CrScO₃ (R3c) by GGA-PBE => largest spin moment on one atom 2.385 μB; vs experiment: CrScO3 (Pnma): ordered moment = 2.7 μB (for Cr, 1.5 K, neutron powder diffraction)
ordered Ge₀.₅Sn₀.₅O (P4mm) by r²SCAN+rVV10 (remark: without LO-TO splitting) => top optical phonon 499 cm-1
AuBe (Pm-3m) by DFT-LDA (remark: doubtful) => shear modulus (Hill average) 65.48 GPa, Young's modulus (Hill average) 176.0 GPa
TiTaTe4 (P-3m1) by MACE-MPA-0 (machine-learned potential) (remark: doubtful: it includes the strain energy of another functional's geometry) => energy of formation -0.5 eV/atom
Mg2ZnO3 (P3m1), P3m1 order with 17% unlike pairs by MACE-MPA-0 (machine-learned potential) => volume 12 Å³/atom
cuprostibite (Cu₂Sb), -1.5% biaxial strain parallel to (001) by PBE+rVV10L => calculated band gap 0.0 eV; vs experiment: unstrained Cu2Sb (P4/nmm): band gap = 0 eV (a metal, no gap)
SnGeSeTe (Pm) by GW (G0W0 from PBE) => calculated band gap 0.5 eV
Y2MnCoO6 (P-6m2), -1% biaxial strain in the (11-20) plane by SevenNet-l3i5 (machine-learned potential) (remark: not the ground state) => energy relative to the unstrained cell 1.955 meV/atom, mean in-plane stress, positive in tension -2.698 GPa
ordered Sn₀.₂Si₀.₈C (P3m1) by r2SCAN meta-GGA => calculated band gap 1.3 eV
Sc4InN5 (Immm), +0.8% biaxial strain in the (010) plane by GGA-PBE => longest distance from In to its first shell of neighbours 2.369 Å, strain normal to the (010) plane -0.537 %
NbVP2 (Imm2), -1.5% biaxial strain in the (001) plane by GGA-PBE => lattice constant a 3.196 Å, lattice constant b 3.238 Å, lattice constant c 11.21 Å, density 5.890 g/cm³, mean distance to the nearest neighbour 2.432 Å, shortest distance from V to its first shell of neighbours 2.401 Å
Ge₃C₅ (P4̄3m) by GGA-PBEsol => hole mass (harmonic mean over directions) 0.580 m_e, shear modulus (Hill average) 179.8 GPa, Young's modulus (Hill average) 426.1 GPa, elastic constant C11 405.8 GPa, elastic constant C12 135.0 GPa
TiZrHf₂N₄ (Pmm2), +1% biaxial strain parallel to (001) by PET-MAD-S 1.6 (machine-learned potential) => energy relative to the unstrained cell 3.080 meV/atom, mean in-plane stress, positive in tension 4.293 GPa
Al₃Cu₂Ir (Fmm2), under an applied pressure of 3 GPa by DFT-LDA => calculated band gap 0.0 eV
PdPt₃GeSi₃ (Pm), +0.5% biaxial strain parallel to (010) by GGA-PBEsol => volume 15 Å³/atom
Ga₂InP₃ (P6₃mc) by PET-OMat-S (machine-learned potential) => volume 23 Å³/atom
PbF₂ (Fm3̄m) by GW (G0W0 from LDA) => calculated band gap 6.7 eV; vs experiment: band gap = 5.0 eV (cubic)
CuZn4O5 (R3m) by GGA-PBE => volume 12 Å³/atom
Ru2Ge3 (P-4c2) by mBJ => hole mass (harmonic mean over directions) 0.258 m_e
Mg4SSe3 (Cc) by GGA-PBEsol => energy of formation -1.3 eV/atom
Hf2N2O (Cmc21) by PBE+rVV10L => volume 20 Å³/atom
VGaC₂ (P3m1) by revPBE => energy of formation 0.5 eV/atom
VS₂, isolated sheet by GGA-PBEsol => mean distance to the nearest neighbour 2.332 Å, height between the outermost atoms 2.961 Å, lattice constant a 3.121 Å, mean distance from the V site to its 6 nearest neighbours 2.332 Å
Ga₅VTi (Pmc2₁), -1% biaxial strain parallel to (010) by GGA-PBEsol => density of states within about 0.4 eV of the Fermi level 0.479 states/eV per atom